Calculated properties

[HSE06] borazine (B3N3H6): calculated least direct gap = 6.66 eV
[r2SCAN] Ir7Y4Ge6 in Im-3m: calculated band gap = 0.0 eV
[PBEsol] AgPt2HfLi2 in P4/mmm: density = 12.37 g/cm³, energy above competing phases = 23 meV/atom, states at Fermi level = 0.24 per eV per atom
[r2SCAN] SnGaCo in F-43m: spin polarisation of the current, negative for the minority spin = 0.00 %, lowest plasma frequency of any direction = 6.42 eV, highest plasma frequency of any direction = 6.42 eV, resistivity times mean free path = 7.9 10⁻¹⁶ Ω m², resistivity times mean free path, along the best axis = 7.9 10⁻¹⁶ Ω m², resistivity times mean free path, along the worst axis = 7.9 10⁻¹⁶ Ω m²
[r2SCAN] (012)-oriented RuMoB4 surface in Pmmn: surface energy = 3.0 J/m²
[r2SCAN+rVV10] CsKNaAlH2F4 in I-4m2, (111) surface: surface energy = 0.5 J/m²
[r2SCAN+U] calcium metavanadate (CaV2O6) in C2/c: calculated band gap = 3.5 eV
[r2SCAN] AlNa2K3Ge2S8 in P1: formation energy = -1.1 eV per atom
[r2SCAN] Li3Zn5Al3 in P3m1: formation energy = 0.0 eV per atom
[r2SCAN+rVV10] GaCuSi2N4 in Pc: calculated band gap = 1.9 eV
[r2SCAN] La5Li4Se7 in P-3m1, spin-orbit: if heavy: resistivity at 300 K of a square wire 8 nm wide in r2SCAN, with any correction for spin-orbit coupling = 56.4 μΩ cm
[r2SCANh] tantalum pentoxide (Ta2O5) in C2: volume = 11 Å³ per atom; vs experiment: Ta2O5 (Pmmm): volume 12.73 Å³/atom (diffraction)
[r2SCAN] GaBiO3 in R3c: electronic permittivity by r2SCAN = 5.51
[r2SCAN] zirconium monoboride (ZrB) in R-3m: magnetic moment = 0.0 μB per atom
[HSE06, without spin-orbit coupling] KSiB3 in R-3m, wavelength: 355, thickness: 2000, diameter: 50, bias: 3, gap: HSE06, bands: semilocal: calculated band gap in the photodiode = 3.21 eV
[r2SCAN+rVV10] (130)-oriented ZnPrCsSeS2 surface in Cmcm: surface energy = 0.4 J/m²
[r2SCAN] Ni2SmSi2 in I4/mmm: formation energy = -0.9 eV per atom
[r2SCAN] SnSiAs2 in P2/m: static dielectric constant = 8
[HSE06] Ag2MoO4 in Fd-3m: magnetic moment = 0.0 μB per atom
[r2SCAN] (101)-oriented orthorhombic dinickel germanide surface, nonmagnetic calculation: surface energy = 1.5 J/m²
[r2SCAN+rVV10] PdGeS in P213: bulk modulus = 125 GPa
[HSE06] Cd2CuTlSb2Se4S2 in I-4: calculated band gap = 1.9 eV
[r2SCAN] (211)-oriented Pt2NiV surface in Pmmn, nonmagnetic calculation: work function = 5.1 eV
[r2SCAN+rVV10] CdHgS2 in P-4m2: volume = 25 Å³ per atom